formula	case	experiment	functional	computed smallest valence-to-conduction band separation at the same k-point [eV]
ordoñezite (zinc antimonate)	on the r2SCAN structure	band gap = 3.31 eV (single crystal, 295 K, UV-vis absorption edge)	G0W0@r2SCAN, plus r2SCAN's shift by spin-orbit coupling	3.25